Simulation summary

| formula | symmetry | case | method | remark | calculated E_g^dir [eV] | measured |
|---|---|---|---|---|---|---|
| ordered Hf0.5Zr0.5GeO4 | I-4 | - | HSE06@PBE | - | 5.932 | - |
| ordered Mg0.25Cd0.5Hg0.25Se | Pmm2 | -3% uniaxial strain along [010] | HSE06@PBE | - | 1.213 | - |
| ZrSe2 | - | sheet | r2SCAN | - | 1.407 | - |
| Li2PdH4 | I4/mmm | -1.5% biaxial strain in the (001) plane | PBEsol | - | 2.029 | - |
| epsilon-InSe | - | -1.6% biaxial strain in the (0001) plane | HSE06@PBE | - | 1.210 | unstrained InSe (P-6m2): band gap 1.31 eV (4 K, near-band-edge photoluminescence peak) |
| NaCl-type SnTe | - | - | HSE06 | - | 0.250 | band gap 0.18 eV (NaCl type, at L) |
| SrCaF4 | P4/mmm | - | GW (G0W0 from PBE) | - | 10.31 | - |
| ZnGaAlSe4 | I-4 | at 0.5 GPa | LDA | - | 1.890 | - |
| MgZn5S6 | Cm | at 4 GPa | PBE0@PBE | - | 4.326 | - |
| ordered In0.5Al0.5P0.5Sb0.5 | Pmm2 | +0.75% uniaxial strain along [100] | PBEsol | - | 0.318 | - |
| ordered In0.5Ga0.5P0.5As0.5 | R3m | - | HSE06 | - | 0.908 | - |
| ordered Si0.375Ge0.625 | P-43m | +0.5% biaxial strain in the (001) plane | GFN1-xTB (tight binding) | - | 0.318 | - |
| ordered Sc0.6In0.2Al0.2N | Cm | - | mBJ | - | 2.541 | - |
| TiPBr | P-6m2 | -1.5% biaxial strain in the (0001) plane | r2SCAN+rVV10 | - | 0.344 | - |
| ferroelectric LiTaO3 | - | +1.5% uniaxial strain along [11-20] | HSE06@PBE | - | 5.599 | unstrained LiTaO3 (R3c): smallest direct gap 4.9 eV (298 K) |
| Sn4TiS2Se8 | P3m1 | - | r2SCAN | - | 0.603 | - |
| CaCdPF | P4/nmm | - | GLLB-SC | - | 2.499 | - |
| marcasite-type FeSe2 | Pnnm | +2.4% uniaxial strain along [010] | mBJ | doubtful | 1.457 | - |
| GaB3N2As2 | Pmm2 | at 4 GPa | rev-vdW-DF2 | - | 0.683 | - |
| PtSSe | - | atomically thin sheet | MS2 | - | 1.927 | - |
| InGaAl5As7 | Cm | -1% uniaxial strain along [010] | vdW-DF-C09 | - | 1.109 | - |
| Ge5SiN8 | I-4 | -3% biaxial strain in the (100) plane | optB88-vdW | - | 2.504 | - |
| In3PAs2 | P3m1 | - | B3LYP | - | 0.668 | In3PAs2 (alloy, F-43m): band gap 0.7 eV (0 K, transmission edge and photoluminescence) |
| orthorhombic tridymite (SiO2) | C2221 | +3.38% shear strain between [001] and [010] | r2SCAN | - | 6.111 | unstrained SiO2 (P42/mnm): optical gap 8.75 eV (single crystal, 290 K, optical absorption threshold) |